| formula | symmetry | system | measured | functional | result |
|---|---|---|---|---|---|
| SnCuAg | I4/mmm | - | - | DFT (PBE) | lattice parameter a 4.227 angstrom; unit-cell parameter c 12.78 angstrom; mass density 8.438 g/cm3; mean NN distance 2.743 angstrom; smallest first-neighbour distance of tin 2.804 angstrom; longest Sn–X distance (X = first-shell neighbor) 2.992 angstrom |
| TaN | P6̄2m | -2% biaxial strain in the (0001) plane | unstrained TaN (hexagonal, P-62m): density 14.1 g/cm³ (directly measured, not X-ray density); unstrained TaN (ε, hexagonal, P-62m): a = 5.191, c = 2.906 Å | DFT (PBEsol) | lattice parameter a 5.081 angstrom; unit-cell parameter c 2.929 angstrom; mass density 14.84 g/cm3; mean NN distance 2.055 angstrom; smallest first-neighbour distance of nitrogen 2.014 angstrom; longest N–X distance (X = first-shell neighbor) 2.138 angstrom |
| Ta₂Ti₂Si₃Ge | Pmm2 | +3.6% biaxial strain in the (001) plane | - | DFT (PBEsol) | lattice parameter a 3.592 angstrom; cell length b 7.916 angstrom; unit-cell parameter c 4.419 angstrom; mass density 8.120 g/cm3; mean NN distance 2.643 angstrom; smallest first-neighbour distance of silicon 2.615 angstrom |
| Mn₂Tb₃C₆ | P6₃/m | - | a = 8.105 Å (single crystal, single-crystal X-ray diffraction) | DFT (PBE) | lattice parameter a 8.116 angstrom; unit-cell parameter c 4.994 angstrom |
| MoVS4 | - | sheet | - | DFT (PBEsol) | lattice parameter a 3.137 angstrom; cell length b 5.445 angstrom; mean NN distance 2.344 angstrom; vertical height h between the lowest and highest atoms 3.054 angstrom; smallest first-neighbour distance of molybdenum 2.379 angstrom; longest Mo–X distance (X = first-shell neighbor) 2.384 angstrom |
| YAgTe2 | P-421m | - | a = 7.149, c = 4.593 Å (low-temperature tetragonal, powder XRD), density 6.45 g/cm³ (tetragonal, AgGdTe2 type, X-ray) | r2SCAN meta-GGA | lattice parameter a 7.160 angstrom; unit-cell parameter c 4.671 angstrom; mass density 6.268 g/cm3; mean NN distance 2.930 angstrom |
| NaCl-type BaSe | - | at 0.5 GPa | BaSe (B1, Fm-3m) at ambient pressure: density 5.02 g/cm³; BaSe (rock-salt, Fm-3m) at ambient pressure: a = 6.62 Å | r2SCAN meta-GGA | lattice parameter a 6.631 angstrom; mass density 4.927 g/cm3; mean NN distance 3.316 angstrom; shortest Ba–X distance (X any atom) 3.316 angstrom |
| Ni₁₆Nb₆Ge₇ | Fm3̄m | - | a = 11.504 Å (Mg6Cu16Si7 type) | DFT (PBE) | lattice parameter a 11.46 angstrom |
| Nb₂HfPb₃O₉ | Cmmm | -1% biaxial strain in the (001) plane | - | DFT (PBEsol) | lattice parameter a 5.709 angstrom; cell length b 16.99 angstrom; unit-cell parameter c 4.085 angstrom; mass density 9.469 g/cm3; mean NN distance 2.170 angstrom; smallest first-neighbour distance of lead 2.789 angstrom |
| NbTiSr₂O₆ | P4/mmm | - | - | DFT (PBE) | lattice parameter a 4.005 angstrom; unit-cell parameter c 8.002 angstrom; mass density 5.330 g/cm3; mean NN distance 2.147 angstrom |
| C14 Os₂Hf | - | -0.75% uniaxial strain along [11-20] | unstrained Os2Hf (C14, P63/mmc): a = 5.184, c = 8.468 Å | r2SCAN meta-GGA | lattice parameter a 5.176 angstrom; unit-cell parameter c 8.559 angstrom; mass density 18.79 g/cm3; mean NN distance 2.684 angstrom; smallest first-neighbour distance of hafnium 3.007 angstrom; longest Hf–X distance (X = first-shell neighbor) 3.207 angstrom |
| Pt₆ZrCaB | P4mm | - | - | DFT (PBEsol) | lattice parameter a 3.990 angstrom; unit-cell parameter c 8.869 angstrom; mass density 15.43 g/cm3; mean NN distance 2.491 angstrom |
| TiCdPAs | R3m | -1% biaxial strain in the (0001) plane | - | DFT (PBEsol) | lattice parameter a 4.155 angstrom; unit-cell parameter c 19.23 angstrom; mass density 4.613 g/cm3; mean NN distance 2.385 angstrom; smallest first-neighbour distance of arsenic 2.504 angstrom; longest As–X distance (X = first-shell neighbor) 2.702 angstrom |
| CoPdSe₂ | R3̄m | - | - | DFT (PBE) | lattice parameter a 3.390 angstrom; unit-cell parameter c 22.42 angstrom; mass density 7.218 g/cm3; mean NN distance 2.375 angstrom; smallest first-neighbour distance of palladium 2.417 angstrom; longest Pd–X distance (X = first-shell neighbor) 2.417 angstrom |
| Ni₂Co₂Fe | I4/mmm | - | - | DFT (PBE) | lattice parameter a 2.482 angstrom; unit-cell parameter c 17.97 angstrom; mass density 8.729 g/cm3; mean NN distance 2.472 angstrom |
| BaSi2 | P6/mmm | - | a = 4.39, c = 4.83 Å (diffraction); BaSi2 (orthorhombic BaSi2 type, Pnma): density 3.54 g/cm³ | DFT (PBEsol) | lattice parameter a 4.091 angstrom; unit-cell parameter c 5.003 angstrom; mass density 4.431 g/cm3; mean NN distance 2.721 angstrom |